Simulation summary

LaCuNiGe2 in P4/nmm, (100) surface, 6.3 Å film
functional: DFT (LDA)
density of electronic states g(E) within roughly 0.2 eV on either side of the Fermi level: 0.804 states/eV per atom

La-Zr-Ga compound LaZr2Ga2 in #139, (100) facet, 8.5 Å thick film
functional: DFT (r2SCAN)
density of electronic states g(E) within roughly 0.2 eV on either side of the Fermi level: 1.337 states/eV per atom

Ta-Co-Al compound TaCo5Al4 in #123
functional: DFT-PBEsol
E_form: -0.53 eV atom⁻¹

Fr2TaCl6 (francium tantalum chloride) in #225, S atom occupying a Cl lattice site (S_Cl), 1/24 substitution
functional: hybrid DFT (HSE06)
remark: doubtful: the cells may be in different spin or electronic states, so their differences needn't come from the stated change
density of electronic states g(E) within roughly 0.4 eV on either side of the Fermi level: 0.490 states/eV per atom

Pd6InSb (palladium indium antimonide) in #187
functional: DFT-PBEsol
E_form: -0.44 eV atom⁻¹

V2TaNb2C5 (vanadium tantalum niobium carbide) in #12, (100) facet, 13.3 Å thick film
functional: hybrid DFT (HSE06)
E_vac − EF: 4.08 eV

SnGe2SeTe2 in #8, (010) facet, 8.4 Å thick film
functional: DFT-PBEsol
ionization potential: 4.52 eV

Hf3ZrBi2P2 (hafnium zirconium bismuth phosphide) in #156, (11-20) facet, 5.7 Å thick film
functional: DFT (r2SCAN)
remark: doubtful
E_vac − EF: 4.13 eV

W2MoN3 in P-6m2, neutral N interstitial, 24-atom cell, from the pure elements
functional: DFT-PBEsol
energy of formation: 2.68 eV

ZrPtGe in Pnma, (001) surface, 7.7 Å film
functional: HSEsol
E_vac − EF: 4.12 eV

Ti4MnSe8 (titanium manganese selenide) in #166
functional: DFT (LDA)
maximum local spin moment: 4.469 μ_B

Sc9Ga3O2 (scandium gallium oxide) in #164
functional: DFT (r2SCAN)
a-axis length: 6.159 Å
cell length c: 7.561 Å

Au-In-Sn compound Au2In3Sn in #115, neutral In-site vacancy (V_In) (site 1 of 3), 24-atom supercell
functional: hybrid DFT (HSE06)
density of electronic states g(E) within roughly 0.4 eV on either side of the Fermi level: 0.299 states/eV per atom

Co-Pd-Ni compound CoPdNi2 in #187, Cu atom occupying a Pd lattice site (Cu_Pd), 1/9 substitution
functional: DFT-PBEsol
density of electronic states g(E) within roughly 0.4 eV on either side of the Fermi level: 1.209 states/eV per atom
electron spin polarization in an energy window around EF: -65.19 %
maximum local spin moment: 1.820 μ_B

LiSr3TaO6 in R-3c, neutral O vacancy, 44-atom cell
functional: DD-RSH-CAM
calculated max. energy gap near EF: 4.190 eV
calculated energy of the lowest unoccupied state relative to the highest occupied state: 2.661 eV

Mg-Zr-Zn compound MgZrZn2 in #225
functional: AM05
density of electronic states g(E) within roughly 0.2 eV on either side of the Fermi level: 0.320 states/eV per atom
Fermi-surface average of vF: 5.443 10⁵ m/s

La-Rh-Pt-Sn compound La3Rh2PtSn3 in #157, neutral Sn-site vacancy (V_Sn), 27-atom supercell
functional: AM05
density of electronic states g(E) within roughly 0.4 eV on either side of the Fermi level: 0.583 states/eV per atom

rock-salt chromium mononitride in #225
functional: DFT (r2SCAN)
remark: not the ground state
density of electronic states g(E) within roughly 0.4 eV on either side of the Fermi level: 0.477 states/eV per atom
electron spin polarization in an energy window around EF: 83.94 %
maximum local spin moment: 2.631 μ_B
measured: ordered moment = 2.4 μB (for Cr, in the orthorhombic phase below the Néel point, by neutron diffraction)

Pb2CdTe3 (lead cadmium telluride) in #71, (001) facet, 6.6 Å thick film
functional: HISS
calculated minimum direct band gap: 0.445 eV

tetragonal gadolinium niobate, (001) facet, 11.0 Å thick film
functional: N12
maximum local spin moment: 6.751 μ_B

Mn-Al compound MnAl5 in #11, neutral Al interstitial (Al_i), 36-atom supercell
functional: DFT (r2SCAN)
density of electronic states g(E) within roughly 0.4 eV on either side of the Fermi level: 0.424 states/eV per atom

Fe-Co-Ni-Au compound Fe2Co2Ni3Au5 in #8
functional: AM05
remark: doubtful: it includes the strain energy of another functional's geometry
E_form: 0.19 eV atom⁻¹

Cs3KAg2Sb2 (cesium potassium silver antimonide) in #6, neutral Sb-site vacancy (V_Sb) (9-fold site), 32-atom supercell
functional: DSH
calculated max. energy gap near EF: 0.768 eV
M_tot per cell: 1 μ_B
maximum local spin moment: 0.044 μ_B

Hf4CuP (hafnium copper phosphide) in #124, Zn atom occupying a Cu lattice site (Zn_Cu), 1/4 substitution
functional: SevenNet-0 (machine-learned potential)
substitution energy: -0.20 eV